wurtzite GaP, +0.8% uniaxial strain parallel to [11$\bar{2}$0] by PET-MAD-S 1.6 (machine-learned potential) → strain energy per atom 0.564 meV/atom, uniaxial normal stress (compression negative) 1.079 GPa
TiPtPdZn (space group I$\bar{4}$m2, #119) by r2SCAN-L (remark: doubtful: it includes the strain energy of another functional's geometry) → formation energy per atom -0.71 eV/atom
Al$_{3}$Ge (space group Pm$\bar{3}$m, #221) by PET-OMAD-S (machine-learned potential) → lowest Γ-point phonon frequency excluding acoustic modes (imaginary reported as negative) 82.14 cm⁻¹
ordered MgTe$_{0.25}$Se$_{0.75}$ (space group Pm$\bar{3}$m, #221), biaxial ε$_{∥}$ = -2%, (111) plane by DFT-PBEsol (remark: without LO-TO splitting) → highest-frequency Γ mode without LO–TO splitting 292 cm⁻¹
HfTaMg$_{2}$ (space group P4/mmm, #123) by DFT-r2SCAN → density of electronic states g(E) within roughly 0.2 eV on either side of the Fermi level 0.921 states/eV per atom, mean carrier speed at the Fermi energy 3.579 10⁵ m/s, directionally averaged bare plasma frequency 4.575 eV, free-carrier plasma energy in the ab plane 5.051 eV, c-axis unscreened plasma energy 3.430 eV, direction-averaged resistivity scaling figure of merit (ρ$_{0λ}$) 10.12 10⁻¹⁶ Ω m²
Mn$_{2}$RhB$_{2}$ (space group Cmmm, #65), sheared by +3% between the [010] and [001] axes by SevenNet-0 (machine-learned potential) (remark: without LO-TO splitting) → highest-frequency Γ mode without LO–TO splitting 606 cm⁻¹
W2SO5 (space group P4mm), +1.5% biaxial strain in the (110) plane by DFT-PBEsol (remark: doubtful: it relaxed to a cell whose proportions differ from the given one's by over 8%) → V/N 18.3 A^3/atom
Ba2NI (space group R-3m) by DFT-HSE06 → average electron effective mass 0.53 m_e
Cd$_{2}$Si$_{2}$PSb$_{3}$ (space group C2, #5) by DFT-HSE06 → frequency of the highest optical mode at Γ in the computed cell 442.3 cm⁻¹
2H-InAs, biaxial ε$_{∥}$ = -3%, (0001) plane by DFT-PBEsol → lowest Γ-point phonon frequency excluding acoustic modes (imaginary reported as negative) 38.06 cm⁻¹, mean phonon thermal conductivity κ$_{ph}$ at a temperature of 300 K 17.56 W/(m·K), phonon thermal conductivity perpendicular to the c-axis at 300 K 15.87 W/(m·K), lattice contribution to the c-axis thermal conductivity at 300 K 20.94 W/(m·K), κ$_{l}$,avg (300 K, no isotope scattering) 17.59 W/(m·K); vs experiment: InAs (P63mc): thermal conductivity = 14 W/(m K) (nanostructure, 70 nm, along c, 295 K, 3-omega on suspended single nanowires)
Ag2CuIn (space group Pmmm) by BEEF-vdW → density of electronic states g(E) within roughly 0.2 eV on either side of the Fermi level 0.295 states/eV per atom, mean carrier speed at the Fermi energy 11.47 10⁵ m/s
SrThF$_{6}$ (space group Fm$\bar{3}$m, #225) by PET-MAD-S 1.6 (machine-learned potential) → C11 136.4 GPa, C12 11.24 GPa, C44 -0.29 GPa
ordered Cd$_{0.5}$Zn$_{0.5}$Te (space group Pmc2$_{1}$, #26), sheared by +1.5% between the [100] and [001] axes by rev-vdW-DF2 → computed E$_{g}$ 0.74 eV
ordered Cs$_{0.5}$K$_{0.5}$S (space group Imm2, #44) by DFT-PBEsol → static ε$_{r}$ 5.6
LuCuO$_{2}$ (space group R$\bar{3}$m, #166), biaxial ε$_{∥}$ = +2%, (10$\bar{1}$0) plane by DFT-HSE06 → V/N 15.0 A^3/atom
CaN$_{6}$ (space group Fddd, #70) by DFT-r2SCAN → V/N 13.2 A^3/atom
CoAuBi$_{3}$ (space group P2$_{1}$/m, #11) by DFT-HSE06 → computed E$_{g}$ 0.00 eV
Ga$_{4}$NP$_{2}$As (space group Cm, #8), biaxial ε$_{∥}$ = +2.4%, (001) plane by DFT-r2SCAN → V/N 18.8 A^3/atom
ordered Sn$_{0.3}$Ge$_{0.6}$Si$_{0.1}$ (space group R3m, #160) by r2SCAN+rVV10 → formation energy per atom 0.07 eV/atom
BeZnSi$_{2}$Sb$_{4}$ (space group I$\bar{4}$, #82) by DFT-PBEsol → computed E$_{g}$ 0.47 eV
K$_{2}$AcAlSe$_{4}$ (space group P2/m, #10) by DSH → computed E$_{g}$ 2.11 eV
SrAl$_{2}$S$_{4}$ (space group I422, #97) by PET-OMat-S (machine-learned potential) → bulk elastic modulus 36 GPa
B20 RuSi, +3% uniaxial strain parallel to [001] by rVV10 (remark: doubtful: the gap is so narrow that the bands may be crossed or inverted) → computed minimum direct energy gap 0.297 eV; vs experiment: unstrained RuSi (P213): band gap = 0.31 eV (activated resistivity)
KIBr$_{2}$ (space group R$\bar{3}$m, #166) by PET-OMAD-S+D3(BJ) (machine-learned potential) → lowest Γ-point phonon frequency excluding acoustic modes (imaginary reported as negative) 43.23 cm⁻¹
Cu$_{2}$PbGeCl$_{6}$ (space group R$\bar{3}$, #148) by DFT-PBEsol → V/N 24.9 A^3/atom
NaAg$_{4}$Cl$_{5}$ (space group I4/mmm, #139), -0.75% uniaxial strain parallel to [001] by r2SCAN+D4 → strain energy per atom 0.190 meV/atom, uniaxial normal stress (compression negative) -0.390 GPa
BaSrMg2 (space group P4/mmm) by DFT-r2SCAN → formation energy per atom -0.04 eV/atom
TiNb (space group Pm$\bar{3}$m, #221) by DFT-PBEsol → C44 2.11 GPa, Poisson's ratio from the Hill-averaged bulk and shear moduli 0.480
Al2CO (space group P-4m2), +1% biaxial strain in the (001) plane by DFT-r2SCAN → (001) out-of-plane strain -1.427 %
3R-ZrCl$_{2}$ by TPSSh → computed E$_{g}$ 1.37 eV
AgBO2 (space group I-42d) by GW (G₀W₀@r2SCAN) → computed E$_{g}$ 2.97 eV
Zn$_{9}$AlGa$_{2}$ (space group P$\bar{1}$, #2) by DFT-r2SCAN → V/N 15.1 A^3/atom